Rb4Ca3CdCl12 (space group Im-3m)
functional: LDA
remark: doubtful
hole conductivity effective mass (directional harmonic mean): 1.468 m₀

Ru2RhPt (space group P3m1), uniaxial [1-100] strain of -3.6%
functional: SevenNet-0 (machine-learned potential)
strain energy: 8.591 meV per atom
uniaxial stress (tension positive): -4.923 GPa

GeSiO4 (space group I41md)
functional: PBE
atomic volume: 8.9 Å³/atom

cubic perovskite BaTiO3
functional: PET-MAD-S 1.6 (machine-learned potential)
atomic volume: 12.7 Å³/atom
measured: volume = 12.86 Å³/atom (diffraction)

TiPdTe2S2 (space group P2/m)
functional: HSE06
computed E_gap: 0.00 eV

Ta2WC3 (space group Cmcm)
functional: PET-OMat-S (machine-learned potential)
ΔHf: -0.33 eV per atom

B32 LiAl, uniaxial [001] strain of +3%
functional: TPSS
density of states within about 0.2 eV of the Fermi energy: 0.164 states/eV per atom
average vF: 5.805 10⁵ m/s
strain energy: 1.161 meV per atom
uniaxial stress (tension positive): 1.304 GPa

AuNiPdSn (space group P3m1)
functional: PBEsol
remark: doubtful
density of states within about 0.2 eV of the Fermi energy: 0.587 states/eV per atom

MnFe2Ni9 (space group P4/mmm), (001) plane strained biaxially by +1%
functional: PBEsol
atomic volume: 10.8 Å³/atom

NiPd (space group P-6m2)
functional: PET-OMat-S (machine-learned potential)
lowest zone-center optical phonon frequency (negative if imaginary): 112.8 1/cm

ordered SnCdSe1.5Te0.5 (space group P4/mmm)
functional: r2SCAN
density of states within about 0.2 eV of the Fermi energy: 0.164 states/eV per atom

BaCl2 (space group Pnma), on the lattice of BaBr2
functional: PBE
hole conductivity effective mass (directional harmonic mean): 2.271 m₀